First-principles data

La$_{3}$In$_{5}$ [Cmcm], Ga-for-In substitution (site 2 of 3), Ga doping level: 10%; HSE06 hybrid DFT; density of states within about 0.4 eV of the Fermi level: 0.580 states/eV per atom
Rh$_{4}$CuAg$_{4}$ [Imm2]; DFT (PBEsol); density of states within about 0.4 eV of the Fermi level: 1.207 states/eV per atom; energy of mixing from Rh4Cu5 and Rh4Ag5 in the I4/mmm structure: 19.58 meV/atom
monoclinic lutetium oxide [C2/m]; OFR2; calculated widest gap near the Fermi level: 3.986 eV; calculated gap between filled and empty levels: 3.986 eV [measured: Lu2O3 (Ia-3): band gap = 5.5 eV (optical edge)]
FeNi$_{2}$O$_{4}$ [Fd$\bar{3}$m]; r2SCAN meta-GGA (remark: doubtful: two programs disagree under PBEsol); formation energy: -1.3 eV/atom
indium diiodide [Pnna], (001) facet, 16.6 Å thick film; DFT (PBEsol); ionization potential: 5.9 eV
Cr$_{2}$Ta$_{2}$C$_{3}$ [C2/m]; DFT (PBEsol); volume: 11 Å³/atom
CuZrP$_{2}$ [P4/nmm]; PET-OMAD-S (machine-learned potential); elastic constant C44: 68.35 GPa; Poisson's ratio (Hill average): 0.276; longitudinal speed of sound in a polycrystal: 6.049 km/s; transverse speed of sound in a polycrystal: 3.364 km/s; elastic Debye temperature: 456.6 K
AcIrCoO$_{6}$ [P312], neutral F in an interstitial position, supercell size: 27 atoms; r2SCAN meta-GGA; spin polarisation near the Fermi level: 9.49 %; net spin moment of the cell: 5.575 μB; largest spin moment on one atom: 1.277 μB
Cu$_{3}$Nb$_{2}$O$_{8}$ [P$\bar{1}$]; HSE12 (remark: not the ground state); calculated gap between filled and empty levels: 3.833 eV; largest spin moment on one atom: 0.792 μB [measured: ordered moment = 0.69 μB (triclinic, polar helicoidal magnetic phase, powder, for Cu, 1.6 K)]
Rb$_{2}$SiH$_{5}$F [I4mm]; DFT-LDA; electron effective mass: 0.56 m_e
K$_{2}$PdS$_{2}$ [Immm], (100) facet, 5.4 Å thick film; r2SCAN+D3(BJ); surface energy: 1.1 J/m2
HfPtPd$_{2}$ [I4/mmm]; DFT (PBEsol); elastic Debye temperature: 320.4 K
RbCaBrI$_{2}$ [P2$_{1}$/m], (010) facet, 9.2 Å thick film; HISS; calculated smallest direct gap: 4.971 eV
MgZn4S4Te [R3m]; r2SCAN+rVV10+SOC; electron effective mass: 0.18 m_e
CaBi2O4 [R-3m], sheet, 2 layers; sX-LDA; calculated band gap: 2.9 eV
SrNi$_{4}$P$_{2}$ [P4$_{2}$/mnm], (001) facet, 5.2 Å thick film; r2SCAN meta-GGA; surface energy: 1.3 J/m2
UB12 [Fm-3m]; HISS; density of states within about 0.4 eV of the Fermi level: 0.162 states/eV per atom
Ca5Ge3H [I4/mcm]; r2SCAN meta-GGA; density of states within about 0.4 eV of the Fermi level: 0.471 states/eV per atom
Ag$_{2}$HgGeS$_{2}$Se$_{2}$ [C2], Ga-for-Hg substitution, 1 out of 4; r2SCAN meta-GGA (remark: doubtful); net spin moment of the cell: 0.223 μB; largest spin moment on one atom: 0.023 μB
fcc copper, substitutional vanadium impurity, V doping level: 12.5%; DFT-LDA; density of states within about 0.4 eV of the Fermi level: 0.674 states/eV per atom; spin polarisation near the Fermi level: 39.50 %; net spin moment of the cell: 2.673 μB; largest spin moment on one atom: 1.837 μB
CaRhAsF [P4/nmm], (101) surface, 10.8 Å film; r2SCAN meta-GGA; work function: 4.0 eV
CrPt$_{6}$In [P4/mmm]; PBEsol+DMFT; largest lasting moment of a d shell in the paramagnet: 3.257 μB; largest instantaneous moment of a d shell: 3.565 μB
K$_{4}$CdBi$_{2}$ [R$\bar{3}$m]; PET-MAD-S 1.6 (machine-learned potential) (remark: without LO-TO splitting); highest zone-center phonon: 197 cm-1
W$_{2}$Rh$_{9}$Zn [P4/mmm], Pd-for-Rh substitution (site 4 of 4), Pd doping level: 11.1%; r2SCAN meta-GGA; lattice constant a: 3.825 Å; lattice constant c: 11.52 Å; mean distance from the doped site to its 12 nearest neighbours: 2.715 Å; change in volume per atom: 0.517 %
SrGeSe$_{3}$ [C2/m]; DFT (PBEsol) (remark: doubtful); static dielectric constant: 14
V3Sn5Ge [C2]; DFT (PBEsol); calculated band gap: 0.0 eV
YRhSb [F$\bar{4}$3m], Lu-for-Y substitution, 1 out of 8; PET-MAD-S 1.6 (machine-learned potential); substitution energy: 0.0 eV
CoCu$_{3}$Al$_{4}$ [P4/mmm]; r2SCAN+rVV10; volume: 12 Å³/atom
RbCl$_{2}$ [I4/mmm], (100) facet, 9.0 Å thick film; DFT (PBEsol); electron affinity: 4.2 eV
2H-YCuO$_{2}$ [P6$_{3}$/mmc], (11$\bar{2}$0) facet, 5.3 Å thick film; SevenNet-0 (machine-learned potential); surface energy: 0.9 J/m2
Zr2AuGe2 [P4/mbm], (100) surface, 3.4 Å film; rev-vdW-DF2 (remark: doubtful: it includes the strain energy of another functional's geometry); surface energy: 1.6 J/m2
CuHgF$_{5}$ [C2/m], Al-for-Hg substitution, 1 out of 4; SCAN0 (remark: doubtful); calculated widest gap near the Fermi level: 2.898 eV